{"compound": "orthorhombic Fe3OCl6", "space_group": "Amm2, #38", "method": "r2SCAN+U+rVV10", "remark": "the magnetic order is undecided", "largest atomic moment [μB]": 3.58, "magnetisation [T]": 0.20, "lead of parallel spins over the best other order [meV per magnetic atom]": -135.8}
{"compound": "cubic Cs2NaTlF6", "space_group": "Fm-3m, #225", "method": "r2SCAN", "volume [Å³/atom]": 18.2}
{"compound": "orthorhombic Lu3O4Cl", "space_group": "Cmcm, #63", "method": "PBE", "energy of formation [eV/atom]": -3.29}
{"compound": "HfZrRe2Tc2", "space_group": "R3m", "method": "r2SCAN", "bulk modulus [GPa]": 251}
{"compound": "orthorhombic C2N2S3", "space_group": "Pnma, #62", "method": "r2SCAN+D4", "theoretical least direct gap [eV]": 2.84}
{"compound": "orthorhombic Cs2CaO2", "space_group": "Ibam, #72", "method": "r2SCAN", "electronic permittivity by r2SCAN": 3.41}
{"compound": "trigonal NaNiCrCl6", "space_group": "P-31c, #163", "method": "PBE", "density [g/cm³]": 3.08, "energy above competing phases [meV/atom]": 145, "cohesive energy [eV/atom]": 3.08}
{"compound": "orthorhombic CeReB4", "space_group": "Pbam, #55", "method": "r2SCAN", "energy of formation [eV/atom]": -0.61}
{"compound": "monoclinic Zn2Si2BN5", "space_group": "P21, #4", "system": "compare: mixture", "method": "PBEsol", "volume in PBEsol [Å³ per atom]": 9.23, "formation energy in PBEsol [eV per atom]": -0.871}
{"compound": "rhombohedral ZnPtF6", "space_group": "R-3, #148", "method": "r2SCAN", "volume [Å³/atom]": 12.3, "experimental value": "volume 12.37 Å³/atom (diffraction)"}
{"compound": "LuAsO4", "space_group": "I41/amd", "method": "HSE06", "theoretical least direct gap [eV]": 5.95}
{"compound": "Al3B2P5O20", "space_group": "P1", "method": "DD-r2SCANH", "excess of the least direct gap over the band gap by DD-r2SCANH [eV]": 0.03}
{"compound": "PtICl", "space_group": "P-1", "method": "r2SCAN+rVV10", "theoretical band gap [eV]": 0.61}
{"compound": "tetragonal nickel oxide (NiO)", "space_group": "P42/mmc, #131", "method": "PBE", "energy of formation [eV/atom]": -0.83, "experimental value": "NiO (rock salt, Fm-3m): formation enthalpy -240 kJ/mol"}
{"compound": "hexagonal NaCoPt2O6", "space_group": "P63/mcm, #193", "method": "r2SCAN", "net moment [μB/atom]": 0.00}
{"compound": "tetragonal GdAu5Cd", "space_group": "I-4m2, #119", "method": "r2SCAN", "net moment [μB/atom]": 1.04}